Simulation summary

According to r2SCAN, the Sr-Rh-Ga compound SrRh3Ga2 (#191) (remark: without LO-TO splitting) has a highest zone-center phonon frequency of 274 cm⁻¹.
At the HSE06 level, InVO4 (Cmcm) shows a volume of 13.6 Å³ per atom. In the lab, it shows a volume of 13.53 Å³/atom (diffraction).